compound  symmetry  system  theory  result  observed
M-type YTaO<sub>4</sub>  -  Mo<sub>Ta</sub>, 25% Mo doping  HSE06  length of lattice vector a 6.960 Å; b lattice parameter 10.97 Å; lattice parameter c 5.044 Å; average distance from the impurity site to the 4 nearest atoms 1.864 Å; volume change per atom -0.199 %  -
monoclinic Sn<sub>2</sub>Ge<sub>9</sub>Si  Cm  Pb<sub>Sn</sub> (next to 4 Ge), 1/4 substitution  r2SCAN  length of lattice vector a 21.43 Å; b lattice parameter 4.113 Å; lattice parameter c 7.149 Å; average distance from the impurity site to the 4 nearest atoms 2.644 Å; volume change per atom 0.833 %  -
monoclinic Be<sub>2</sub>La<sub>2</sub>O<sub>5</sub>  C2/c  N<sub>O</sub> (site 3 of 4), 1/20 substitution  r2SCAN  length of lattice vector a 7.569 Å; b lattice parameter 7.328 Å; lattice parameter c 7.465 Å; average distance from the impurity site to the 2 nearest atoms 1.707 Å; volume change per atom 0.638 %  -
chalcopyrite-type ZnGeP<sub>2</sub>  -  Re<sub>Ge</sub>, 1/8 substitution  r2SCAN  length of lattice vector a 5.445 Å; lattice parameter c 10.74 Å; average distance from the impurity site to the 4 nearest atoms 2.281 Å; volume change per atom -0.017 %  -
orthorhombic CuInHfO<sub>4</sub>  Pmc2<sub>1</sub>  La<sub>Hf</sub>, 1/4 substitution  r2SCAN  length of lattice vector a 3.309 Å; b lattice parameter 9.749 Å; lattice parameter c 5.423 Å; average distance from the impurity site to the 6 nearest atoms 2.484 Å; volume change per atom -1.223 %  -
IrAl3  P63/mmc  -  r2SCAN  length of lattice vector a 4.270 Å; lattice parameter c 7.746 Å; volumetric mass density 7.417 g/cm3; mean nearest-neighbour distance 2.510 Å; minimum nearest-neighbour distance 2.465 Å  c = 7.756 Å (Na3As type)
rhombohedral Sc<sub>4</sub>CoZnGa<sub>2</sub>  R-3m  -  r2SCAN  length of lattice vector a 4.666 Å; lattice parameter c 22.82 Å  -
triclinic Cu<sub>3</sub>V<sub>2</sub>O<sub>8</sub>  P-1  Zr<sub>V</sub>, 1/4 substitution  HSE06  length of lattice vector a 5.251 Å; b lattice parameter 5.485 Å; lattice parameter c 6.565 Å; average distance from the impurity site to the 4 nearest atoms 1.980 Å; volume change per atom -0.819 %  -
tetragonal TiAl<sub>3</sub>  I4/mmm  Cd<sub>Ti</sub> (site 2 of 2), 12.5% Cd doping  r2SCAN  length of lattice vector a 3.896 Å; lattice parameter c 33.39 Å; average distance from the impurity site to the 12 nearest atoms 2.884 Å; volume change per atom 1.553 %  -
rhombohedral CaB<sub>2</sub>GeO<sub>6</sub>  R-3  -  r2SCAN  length of lattice vector a 4.708 Å; lattice parameter c 15.63 Å  -
TaRhSi  Pnma  -  r2SCAN  length of lattice vector a 6.381 Å; b lattice parameter 3.742 Å; lattice parameter c 7.297 Å  a = 6.366, b = 3.747, c = 7.298 Å (diffraction, on the paper's own axes)
orthorhombic BaSr<sub>2</sub>S<sub>3</sub>  Immm  Sc<sub>Sr</sub>, 1/10 substitution  r2SCAN  length of lattice vector a 4.301 Å; b lattice parameter 6.138 Å; lattice parameter c 12.99 Å; average distance from the impurity site to the 6 nearest atoms 2.773 Å; volume change per atom -3.061 %  -